First-principles data

HSE06 run on TiTa2Ru (Immm, #71) finished: atomic volume = 16 Å³/atom
SCAN run on K4ZnSb2 (R-3m) finished: atomic volume = 42 Å³/atom
r²SCAN run on CdHgSeTe (P3m1, #156) finished: atomic volume = 32 Å³/atom
PBEsol run on MgP2O6 (P-31m, #162) finished: atomic volume = 9 Å³/atom
SG4 run on alpha-FeSi2, -2.4% (001) biaxial strain finished: atomic volume = 12 Å³/atom [lab value: unstrained FeSi2 (P4/mmm): volume 12.47 Å³/atom (diffraction)]
SevenNet-l3i5+D3(BJ) (machine-learned potential) run on Ca2Zn4S2TeSe3 (C2, #5) finished: atomic volume = 26 Å³/atom
vdW-DF run on SrCa2LaRu (P4/mmm, #123) finished: atomic volume = 37 Å³/atom
HSE06 run on YTi3 (P63/mmc, #194) finished: atomic volume = 21 Å³/atom
r²SCAN run on La2Pt4ZnAg3 (C222, #21) finished: atomic volume = 20 Å³/atom
HSE06 run on ZrNiCuAl (P-6m2, #187) finished: atomic volume = 15 Å³/atom
SevenNet-0+D3(BJ) (machine-learned potential) run on SrZn2Cl5F (Cm, #8) finished: atomic volume = 26 Å³/atom
HISS run on half-Heusler TiIrAs (F-43m, #216), 2 GPa finished: atomic volume = 17 Å³/atom
HSE06 run on Ta3W2Rh (P4/mmm, #123) finished: atomic volume = 16 Å³/atom
r²SCAN+D4+SOC run on ZnAt2 (P42/nmc) finished: atomic volume = 40 Å³/atom
optPBE-vdW run on 4H-ZnS (P63mc), at 7.5 GPa finished: atomic volume = 19 Å³/atom [lab value: ZnS (4-layer polytype, P63mc) at ambient pressure: volume 19.81 Å³/atom (diffraction)]
Stillinger-Weber (force field) run on Hg3Zn3Se4Te2 (Cm, #8), 1 GPa finished: atomic volume = 27 Å³/atom